{"compound": "AgInSi2O6", "space_group": "I-42m, no. 121", "method": "revTPSS", "calculated electronic band gap [eV]": 0.25}
{"compound": "MgPr3Ni14", "space_group": "R3m", "method": "DFT (PBE)", "lattice parameter a [Å]": 4.977, "cell parameter along the c axis [Å]": 36.05}
{"compound": "GeSi5C6", "space_group": "P3m1, no. 156", "method": "CHGNet 0.3.0 (machine-learned potential)", "V/N [Å3/atom]": 10.8}
{"compound": "Sn2Cu3Ag3", "space_group": "Pm, no. 6", "system": "-1% (001) biaxial strain", "method": "DFT (PBEsol)", "distance from copper to the furthest atom in its first coordination sphere [Å]": 3.005, "ε⊥ (normal to the (001) plane) [%]": 1.390}
{"compound": "hexagonal zinc telluride", "space_group": "P6_3mc, no. 186", "lab value": "ZnTe (P63mc): band gap 2.3 eV (nanostructure, micro-photoluminescence of single nanowires at room temperature)", "method": "GW (G0W0@PBE)", "calculated electronic band gap [eV]": 2.47}
{"compound": "In3AsSb2", "space_group": "Imm2", "system": "+2.25% biaxial strain in the (001) plane", "method": "DFT (PBEsol)", "elastic strain energy [meV per atom]": 5.833, "mean in-plane normal stress in the tension-positive convention [GPa]": 1.266}
{"compound": "NbW3Se8", "space_group": "Imm2", "system": "-1% biaxial strain in the (010) plane", "method": "GFN1-xTB (tight binding)", "V/N [Å3/atom]": 18.2}
{"compound": "Mg4As2Se", "space_group": "P-6m2, no. 187", "method": "DFT (PBEsol)", "remark": "doubtful", "average electronic part of the relative permittivity": 7.729, "direction-averaged n(0)": 2.780}
{"compound": "Sr2TiSnO6", "space_group": "P4/mbm", "method": "MACE-MPA-0 (machine-learned potential)", "V/N [Å3/atom]": 12.9}
{"compound": "Fe3Mn", "space_group": "P4/mmm, no. 123", "system": "-1% (110) biaxial strain", "method": "DFT-LDA", "DOS within ~0.2 eV of EF [states/eV per atom]": 1.284, "avg. Fermi velocity vF [10⁵ m/s]": 2.340, "spin polarisation of the electronic states near the Fermi level [%]": 47.07, "highest spin moment of any atom [μ_B]": 2.078}
{"compound": "In2PSb", "space_group": "P4/mmm, no. 123", "method": "DFT-LDA", "E_form [eV atom⁻¹]": 0.07}
{"compound": "InSc2BN4", "space_group": "Cm", "method": "MACE-MPA-0 (machine-learned potential)", "remark": "without LO-TO splitting", "ω_max(Γ) [cm⁻¹]": 878}
{"compound": "modified spinel magnesium orthosilicate", "system": "-0.5% axial strain in the [001] direction", "lab value": "unstrained Mg2SiO4 (Imma): volume 9.63 Å³/atom (diffraction)", "method": "rigid-ion Morse (force field)", "V/N [Å3/atom]": 9.9}
{"compound": "antimony trisulfide", "space_group": "C2/m, no. 12", "system": "-1.5% (001) biaxial strain", "method": "r2SCAN+D3(BJ)", "remark": "without LO-TO splitting", "ω_max(Γ) [cm⁻¹]": 345}
{"compound": "TiBiFe2O6", "space_group": "C2/m", "method": "DFT (r2SCAN)", "remark": "not the ground state", "DOS within ~0.2 eV of EF [states/eV per atom]": 0.185, "spin polarisation of the electronic states near the Fermi level [%]": -53.36, "highest spin moment of any atom [μ_B]": 2.417}
{"compound": "zinc-blende SiSn", "method": "GFN1-xTB (tight binding)", "relative energy vs. the P-3m1 polymorph [meV per atom]": 127.7}
{"compound": "VHf3CN3", "space_group": "I4mm, no. 107", "method": "DFT (PBE)", "remark": "doubtful", "DOS within ~0.2 eV of EF [states/eV per atom]": 0.450}
{"compound": "ZrW2TaS8", "space_group": "Pmm2, no. 25", "method": "rev-vdW-DF2", "DOS within ~0.4 eV of EF [states/eV per atom]": 0.458}
{"compound": "cubic PbHfO3", "space_group": "Pm-3m", "lab value": "PbHfO3 (perovskite, Pbam): band gap 3.4 eV (optical measurement)", "method": "PBE+U", "calculated lowest direct bandgap [eV]": 2.468}
{"compound": "Fe5Mn3V4", "space_group": "P6_3/mmc, no. 194", "method": "DFT (PBE)", "E_form [eV atom⁻¹]": -0.07}
{"compound": "Bi4MnZrCa2", "space_group": "P-4m2, no. 115", "method": "RPBE", "DOS within ~0.2 eV of EF [states/eV per atom]": 0.619, "spin polarisation of the electronic states near the Fermi level [%]": -48.87, "highest spin moment of any atom [μ_B]": 3.937}
{"compound": "HgFe3C", "space_group": "Pm-3m, no. 221", "method": "DFT (PBE)", "bulk modulus B0 [GPa]": 162}
{"compound": "Ga2Tl2S3Se", "space_group": "Pm, no. 6", "method": "PET-MAD-S 1.6 (machine-learned potential)", "remark": "without LO-TO splitting", "ω_max(Γ) [cm⁻¹]": 339}
{"compound": "Ir3CeB2", "space_group": "P6/mmm, no. 191", "method": "DFT (PBEsol)", "magnetic moment [μ_B/atom]": 0.08}
{"compound": "cobalt triphosphide", "space_group": "Im-3, no. 204", "system": "+1.5% (111) biaxial strain", "method": "DFT-LDA", "remark": "doubtful", "DOS within ~0.4 eV of EF [states/eV per atom]": 0.059}
{"compound": "NbCrN2", "space_group": "P4/mmm", "system": "+3% uniaxial strain along [100], other dimensions held", "method": "DFT (r2SCAN)", "magnetic moment [μ_B/atom]": 0.67}
{"compound": "Sn2HfGeO8", "space_group": "P2/m, no. 10", "method": "DFT (PBE)", "electron effective mass [mₑ]": 0.24}
{"compound": "ReWS4", "space_group": "P-3m1, no. 164", "method": "rev-vdW-DF2", "V/N [Å3/atom]": 17.8}
{"compound": "LiSbCr4O8", "space_group": "Imm2, no. 44", "method": "DFT (PBE)", "calculated electronic band gap [eV]": 0.98}
{"compound": "TlCr2", "space_group": "I4/mmm, no. 139", "system": "+1% axial strain in the [001] direction", "method": "DFT (PBEsol)", "DOS within ~0.2 eV of EF [states/eV per atom]": 0.931, "avg. Fermi velocity vF [10⁵ m/s]": 2.958, "elastic strain energy [meV per atom]": 0.226, "stress along the uniaxial loading direction (positive for tension) [GPa]": 0.765}
{"compound": "wurtzite gallium arsenide", "system": "-2.4% axial strain in the [1-100] direction", "lab value": "unstrained GaAs (phase not stated): band gap 1.42 eV (crystalline material)", "method": "DFT (PBEsol)", "calculated electronic band gap [eV]": 0.32}
{"compound": "tantalum diselenide", "space_group": "P6_3/mmc, no. 194", "system": "+0.75% (0001) biaxial strain", "lab value": "unstrained TaSe2 (P63/mmc): volume 21.58 Å³/atom (diffraction)", "method": "PBE+D3(BJ)", "V/N [Å3/atom]": 21.8}